When monoclinic TiV₂Ni₄Pt₃ [C2/m, #12] is calculated with r²SCAN, the formation energy from the elements is -0.48 eV per atom.
When cubic SrMg₂ [Fd3̄m, #227] is calculated with r²SCAN, the formation energy from the elements is -0.11 eV per atom. As measured, SrMg2 (P63/mmc) has a formation enthalpy of -21.4 kJ/mol.
We ran r²SCAN on orthorhombic TbAuGe₂ [Immm, #71] and found that its formation energy from the elements is -0.56 eV per atom.
We ran r²SCAN+U on CaCo4O5 [Pbcn] and found that its formation energy from the elements is -1.60 eV per atom.
We ran r²SCAN+U on triclinic LiMgNiTeO₆ [P1, #1] and found that its formation energy from the elements is -1.76 eV per atom.
We ran r²SCAN on trigonal Nb₃S₇ [P3̄, #147] and found that its formation energy from the elements is -1.03 eV per atom.
When rhombohedral Sr₂La₂CoW₂O₁₂ [R3̄m, #166] is calculated with r²SCAN+U, the formation energy from the elements is -2.90 eV per atom.
We ran r²SCAN on SrCaCu2N2 [P-4m2] and found that its formation energy from the elements is -0.59 eV per atom.